Simulation summary

## monoclinic ordered Ga$_{0.75}$Al$_{0.25}$As$_{0.75}$Sb$_{0.25}$ [No. 6], neutral Sb self-interstitial (Sb$_\text{i}$), 32-atom host supercell
r2SCAN results
computed widest gap in the density of states around E$_{F}$: 0.295 eV
computed energy gap between occupied and unoccupied states: 0.000 eV

## orthorhombic Au$_{2}$O$_{3}$ [No. 43], neutral O vacancy (VO) (2-fold site), 30-atom host supercell
r2SCAN results
average outward displacement of the defect's nearest neighbors: -0.176 Å
maximum atomic displacement in the host lattice: 0.214 Å

## orthorhombic RbO [No. 71]
PBE results
remark: doubtful: it includes the strain energy of another functional's geometry
ΔH$_{f}$: -0.98 eV atom⁻¹
measured: formation enthalpy = -472 kJ/mol for Rb2O2 (298 K)

## B1 BaS (110) surface, film thickness 9.1 Å
PBE0@PBE results
ionisation energy: 4.96 eV
measured: BaS (cubic, Fm-3m): ionisation energy = 4.9 eV (298 K, photoelectric threshold)

## monoclinic ordered HfSnS$_{1.5}$Se$_{2.5}$ [No. 6], Te replacing Se (TeSe) (site 2 of 5), 1 of 10 replaced
PBE results
remark: doubtful: it includes the strain energy of another functional's geometry
ΔE$_{sub}$: 0.31 eV

## CsCl-type CdSc (110) surface, film thickness 12.3 Å
PBEsol results
DOS near E$_{F}$ (about ±0.2 eV): 1.226 states/eV per atom

## orthorhombic Sn$_{2}$Si [No. 74], As replacing Sn (AsSn) (next to 4 Sn), 1 of 20 replaced
r2SCAN results
DOS near E$_{F}$ (about ±0.4 eV): 0.133 states/eV per atom

## zinc-blende AlAs [F-43m], neutral As vacancy, 32-atom cell
r2SCAN0 results
remark: doubtful
total magnetic moment per cell: 0.500 μ_B
maximum local spin moment: 0.029 μ_B

## monoclinic Ge$_{5}$Si [No. 8], neutral Ge vacancy (VGe) (next to 3 Ge and 1 Si), Si-rich limit, 30-atom supercell
PBE results
E$_{f}$: 2.71 eV

## tetragonal ordered MgSn$_{0.5}$Si$_{0.5}$N$_{2}$ [No. 82]
LDA results
conduction-band effective mass: 0.26 m_e

## monoclinic Al$_{2}$Ga$_{3}$ScN$_{6}$ [No. 8]
PBEsol results
bulk modulus B: 182 GPa

## SnGe4Se2Te3 [Cm], (010) surface, 8.2 Å film
HSE06@PBE results
CBM depth below vacuum: 3.82 eV

## CsI [Fm-3m], (001) surface, 3.8 Å film
HSE06@PBE results
computed band gap E$_{g}$: 4.73 eV
measured: bulk CsI (B2 (CsCl-type), Pm-3m): band gap = 6.3 eV

## Ni$_{3}$CoSi$_{4}$, (100) slab, film thickness ~8 Å, plane indexed on the ordered lattice, Sn replacing the outermost Si atoms
LDA results
DOS near E$_{F}$ (about ±0.2 eV): 0.391 states/eV per atom

## γ-CuTi [No. 129]
PBE results
DOS near E$_{F}$ (about ±0.2 eV): 0.614 states/eV per atom
average electron speed at the Fermi level: 3.646 10⁵ m/s

## 1T-NiTe2 [P-3m1], (11-20) surface, 7.7 Å film
PBE results
WF: 4.64 eV
measured: NiTe2 (P-3m1): work function = 4.5 eV (single crystal, (0001) face, 300 K, low-energy cutoff in two-photon photoemission)

## WMoSTe3 [P-3m1], Bi substituting for Te (site 1 of 3), 1 in 18
LDA results
computed energy gap between occupied and unoccupied states: 0.000 eV

## trigonal TiTlKF$_{6}$ [No. 156]
PBEsol results
remark: doubtful
conduction-band effective mass: 7.69 m_e

## antifluorite Na2Se [Fm-3m]
LDA results
mean atomic volume: 24.7 Å3/atom
measured: volume = 26.31 Å³/atom (diffraction)

## rhombohedral ZnBe$_{3}$S$_{2}$Se$_{2}$ (11$\bar{2}$0) surface [No. 160], film thickness 3.6 Å
WC results
CBM depth below vacuum: 2.84 eV

## hexagonal Zn$_{3}$Au$_{7}$Cu$_{2}$ [No. 189]
LDA results
ΔH$_{f}$: -0.05 eV atom⁻¹

## monoclinic Ta$_{2}$YLaO$_{8}$ [No. 3], Nb replacing Ta (NbTa) (site 1 of 2), 1 of 4 replaced
PBEsol results
ΔE$_{sub}$: 0.44 eV

## tetragonal ordered Ge$_{0.5}$Si$_{0.5}$O$_{2}$ [No. 82], Ga replacing Si (GaSi), 1 of 5 replaced
r2SCAN results
computed widest gap in the density of states around E$_{F}$: 4.685 eV
computed energy gap between occupied and unoccupied states: 0.000 eV

## ordered Al$_{0.625}$In$_{0.125}$Ga$_{0.25}$Se, nanosheet
PBE+D3(BJ) results
remark: doubtful
orientationally averaged effective hole mass (harmonic average): 3.643 m_e